DFT results

* beta-selenium dioxide [Pmc2_1], +1.6% biaxial (001) strain at constant perpendicular cell length: G0W0+BSE lowest direct exciton binding energy 1.020 eV, lowest dipole-allowed exciton energy 4.764 eV, RI at 589 nm (incl. excitons) 2.088 [observed: unstrained SeO2 (P42/mbc): refractive index = 1.76 (at 589 nm)]
* Pb7HgTe8 [Pmmm]: DFT (r2SCAN) cell volume per atom 34.1 Å³/atom
* B11 AuTi [P4/nmm]: PET-OMat-S (machine-learned potential) lowest optical-branch frequency at the BZ center (negative for an imaginary mode) 94.52 cm-1
* intermetallic Sc5Co4Ni [P4/mmm], uniaxially strained by +1.6% along [100]: DFT (r2SCAN) (remark: without LO-TO splitting) highest phonon wavenumber at q = 0 (without LO–TO splitting) 304 cm-1
* ZnCd2C3N6 [C2/m], +2% biaxial strain in the (010) plane, other dimensions held: r²SCAN+D3(BJ)-ATM (remark: without LO-TO splitting) highest phonon wavenumber at q = 0 (without LO–TO splitting) 2019 cm-1
* intermetallic Ti2CuPd5 [I4/mmm], -3.6% equibiaxial strain in (001): DFT-PBEsol (remark: doubtful: two programs disagree under PBEsol) electronic DOS in a window of about ±0.2 eV centered on the Fermi energy 1.030 states/eV per atom
* pyrite-type GeN2 [Pa-3], +1% biaxial strain in the (001) plane: r²SCAN+D3(BJ) ε(0) 15.0
* intermetallic Y3Fe2Mg [P4/mmm]: optB88-vdW+SOC electronic DOS in a window of about ±0.2 eV centered on the Fermi energy 0.968 states/eV per atom, maximum spin magnetic moment on a single atom 0.001 μ_B
* Hg3SeTe2 [P3m1]: DFT (r2SCAN) E_f -0.20 eV atom⁻¹
* iron cobalt germanide Fe2CoGe [P4/mmm], +1% equibiaxial strain in (100): hybrid DFT (HSE06) net magnetization 2.01 Bohr magnetons per atom [observed: unstrained Fe2CoGe (F-43m): saturation moment per atom = 1.35 μB (polycrystal, 5 K, SQUID magnetometry at 5 T)]
* intermetallic SrAu3 [R-3m]: PET-OMat-S (machine-learned potential) c44 14.86 GPa, Poisson's ratio (Voigt–Reuss–Hill average) 0.371, polycrystalline longitudinal elastic wave velocity v_l 2.595 km/s, shear sound speed (polycrystalline) 1.176 km/s, Θ_D (elastic) 135.5 K
* thallium gallium aluminum arsenide Tl2Ga2AlAs5 [R3m]: DFT-PBEsol lowest optical-branch frequency at the BZ center (negative for an imaginary mode) 24.50 cm-1
* magnesium nickel thorium nitride MgNiTh2N4 [Pmm2], +4.5% shear deformation between [001] and [100]: hybrid DFT (HSE06) (remark: doubtful) computed band gap 0.90 eV
* CaFO [C2/m]: DFT (r2SCAN) m_e* 1.38 m_0
* Ca2SnTe3 [Immm], +2% uniaxial strain along [010], other dimensions held: MGGAC computed min. direct gap 1.681 eV
* CuC2NH2Br [P-1], -1.2% biaxial strain in the (010) plane: rVV10 cell volume per atom 13.6 Å³/atom [observed: unstrained CuC2NH2Br (P-1): volume = 13.89 Å³/atom (120 K, diffraction)]